Simulation summary

Within r2SCAN+rVV10, CdI2-type FeBr2 is found to have an electronic DOS in a window of about ±0.2 eV centered on the Fermi energy of 0.820 states/eV per atom, a mean magnitude of the group velocity on the Fermi surface of 1.583 10⁵ m/s, a spin polarization near E_F of -100 % and a largest local magnetic moment (spin contribution) of 3.573 μB. As measured, it has an ordered moment of 3.9 μB (for Fe).

Within DFT (PBE), rhombohedral Si2CGe [R3m] is found to have an electronic DOS in a window of about ±0.2 eV centered on the Fermi energy of 0.231 states/eV per atom and a mean magnitude of the group velocity on the Fermi surface of 8.362 10⁵ m/s.

Within DFT-LDA, a (0001) film of In (about 14 Å thick, with Al for the outermost In) is found to have an electronic DOS in a window of about ±0.2 eV centered on the Fermi energy of 0.429 states/eV per atom.

monoclinic NiZrHfP [P2_1/m] was studied in DFT (PBE), where its electronic DOS in a window of about ±0.2 eV centered on the Fermi energy equals 0.720 states/eV per atom.